Simulation summary

Task: estimate the PET-MAD-S 1.6 (machine-learned potential) result for Au$_2$CdSnSeSTe$_2$ in Cm, no. 8.
Answer: ΔH$_f$ -0.23 eV atom⁻¹

Q: What does GLLB-SC give for YMoN3 in Ama2?
A: The m$_e$* is 0.80 m_0.

Q: What does rVV10 give for Hf$_2$SnS$_3$Se$_3$ in P3m1, no. 156?
A: The lowest optical phonon frequency at Γ (imaginary shown as negative) is 18.72 cm^-1.

Q: What does DFT-PBEsol give for wolframite-type InVO$_4$ ((001) biaxial strain, ε = -3%)?
A: The mean atomic volume is 10.6 Å³ per atom.
As measured, unstrained InVO4 (Cmcm) has a volume of 13.53 Å³/atom (diffraction).

Q: What does DFT-PBEsol give for Zn2CdTe3 in Cmc21?
A: The lowest optical phonon frequency at Γ (imaginary shown as negative) is 34.22 cm^-1.

Q: What does PET-OMat-S (machine-learned potential) give for TiCoGe in P6$_3$/mmc, no. 194?
A: The G$_{Hill}$ is 52.42 GPa, the Hill-averaged Young's modulus is 141.6 GPa, the C$_{11}$ is 279.5 GPa, the C$_{12}$ is 142.6 GPa, the C$_{13}$ is 117.2 GPa and the C$_{33}$ is 170.6 GPa.

Q: What does r²SCAN+D3(BJ) give for Hf4S7Te in Pm?
A: The a is 6.347 Å, the cell length b is 3.667 Å, the c-axis length is 12.19 Å, the D$_{calc}$ is 6.236 g/cm3, the mean distance to the closest neighbouring atom is 2.564 Å and the conventional unit-cell parameter β is 90.15 degrees.

Q: What does DFT (LDA) give for Ni$_5$Sb in Cmmm, no. 65 (remark: doubtful: it includes the strain energy of another functional's geometry)?
A: The ΔH$_f$ is -0.11 eV atom⁻¹.

Task: estimate the DFT-PBEsol result for BaAuSn in P6$_3$/mmc, no. 194.
Answer: C$_{33}$ 44.06 GPa, C$_{44}$ 16.33 GPa, Poisson's ratio (Hill) 0.346, polycrystalline longitudinal sound velocity 2.894 km/s, S-wave velocity of the polycrystalline material 1.404 km/s and Debye temperature from elastic wave velocities 149.9 K

Q: What does DFT-PBEsol give for SrCaNCl in R3m, no. 160?
A: The static dielectric constant κ is 14.4.

Task: estimate the DFT-r2SCAN result for V6Cr3Mo in Amm2.
Answer: D$_{calc}$ 7.226 g/cm3, mean distance to the closest neighbouring atom 2.521 Å, a 4.167 Å, cell length b 4.175 Å, c-axis length 14.73 Å and average nearest-neighbor distance around Cr (CN = 8) 2.534 Å

Task: estimate the DFT (LDA) result for Cd3 S1 Se1 Te1 in Cm, #8.
Answer: lowest optical phonon frequency at Γ (imaginary shown as negative) 37.83 cm^-1